tetragonal InPS4 (I-4, no. 82), neutral sulfur self-interstitial (S_{i}), 30 atoms per supercell | DFT (PBE) | calculated widest gap near the Fermi level: 1.795 eV | calculated gap between filled and empty levels: 1.795 eV [experiment: undoped InPS4 (I-4): band gap 3.44 eV]
Pd (Fm-3m), (111) surface, 8.9 Å film | DFT-LDA | density of states within about 0.2 eV of the Fermi level: 2.197 states/eV per atom